{"compound": "V3B4", "space_group": "Immm, no. 71", "system": "+2% [100] uniaxial strain", "method": "DFT-PBEsol", "volume [Å³/atom]": 8.4, "measured": "unstrained V3B4 (Immm): volume 8.52 Å³/atom (diffraction)"}